- Ta$_{3}$ScC$_{4}$ (Pm-3m): DFT (r2SCAN) average volume per atom 11.3 Å³ per atom
- Hg$_{2}$CaF$_{4}$ (I4/mmm): DFT (r2SCAN) average volume per atom 18.7 Å³ per atom
- AgI (Cmcm): r²SCAN+rVV10 average volume per atom 28.5 Å³ per atom [measured: AgI (P6mm): volume 34.45 Å³/atom (diffraction)]
- In$_{3}$LaO$_{6}$ (R3): hybrid DFT (HSE06) average volume per atom 13.7 Å³ per atom
- HfO (Pm-3m): DFT (r2SCAN) average volume per atom 13.7 Å³ per atom
- YNi2IrPt2 (Cmmm): DFT (r2SCAN) average volume per atom 16.0 Å³ per atom
- WAsSe (C2/m): DFT (r2SCAN) average volume per atom 19.9 Å³ per atom
- ThLuO$_{3}$I (P4/nmm): optB86b-vdW average volume per atom 18.7 Å³ per atom
- PbTl$_{2}$Sc$_{6}$Y$_{3}$C$_{3}$ (C2/m): DFT (r2SCAN) average volume per atom 20.4 Å³ per atom
- OsCa$_{2}$SiI (R3m): DFT (r2SCAN) average volume per atom 25.8 Å³ per atom
- K$_{2}$O$_{2}$ (C2/m): r²SCAN+rVV10 average volume per atom 18.4 Å³ per atom [measured: K2O2 (Cmce): volume 19.10 Å³/atom (diffraction)]
- ZnLu$_{2}$S$_{4}$ (Pnma): DFT (r2SCAN) average volume per atom 22.7 Å³ per atom
- In$_{3}$PtNi$_{2}$ (Cmmm): DFT (r2SCAN) average volume per atom 18.2 Å³ per atom
- W$_{2}$Nb$_{3}$TiO$_{7}$ (Pmmm): DFT (r2SCAN) average volume per atom 11.5 Å³ per atom
- Mg5Sn3 (P4/nmm): DFT (r2SCAN) average volume per atom 25.3 Å³ per atom
- InZn$_{2}$AgTe$_{4}$ (I-42m): r²SCAN+rVV10 average volume per atom 30.7 Å³ per atom
- HgBaRb$_{2}$Sb$_{2}$ (Pmc2$_{1}$): r²SCAN+rVV10 average volume per atom 38.3 Å³ per atom
- BiNa$_{4}$H (Cmc2$_{1}$): DFT (r2SCAN) average volume per atom 23.9 Å³ per atom
- K$_{3}$AsS$_{4}$ (R3c): DFT (r2SCAN) average volume per atom 28.2 Å³ per atom
- HgCdSe$_{4}$C$_{4}$N$_{4}$ (I-4): DFT (r2SCAN) average volume per atom 22.9 Å³ per atom [measured: volume 21.87 Å³/atom (291 K, diffraction)]
- Sn$_{3}$BaS$_{4}$ (R3m): r²SCAN+rVV10 average volume per atom 27.4 Å³ per atom
- NaNiTe (P4/nmm): r²SCAN+rVV10 average volume per atom 20.8 Å³ per atom
- BiBaI (P4/nmm): rev-vdW-DF2 average volume per atom 38.5 Å³ per atom
- TaS$_{2}$ (C2/m): optB86b-vdW average volume per atom 19.2 Å³ per atom [measured: TaS2 (Fmm2): volume 35.06 Å³/atom (diffraction)]
- CdYRbSe$_{3}$ (Cmcm): DFT (r2SCAN) average volume per atom 30.4 Å³ per atom
- BaPoO$_{3}$ (R-3c): hybrid DFT (HSE06) average volume per atom 16.9 Å³ per atom
- Cr$_{2}$LaB$_{6}$ (Immm): DFT (r2SCAN) average volume per atom 9.7 Å³ per atom
- CsSn(OH)3 (R3): r²SCAN+rVV10 average volume per atom 20.6 Å³ per atom
- Na$_{4}$KH$_{4}$F (I4/m): r²SCAN+rVV10 average volume per atom 14.9 Å³ per atom
- Ag$_{2}$Pt$_{2}$Li (R-3m): DFT (r2SCAN) average volume per atom 15.3 Å³ per atom
- Au$_{2}$SrNa (Fm-3m): DFT (PBEsol) average volume per atom 24.1 Å³ per atom
- CsTlBr2 (Amm2): r²SCAN+rVV10 average volume per atom 38.2 Å³ per atom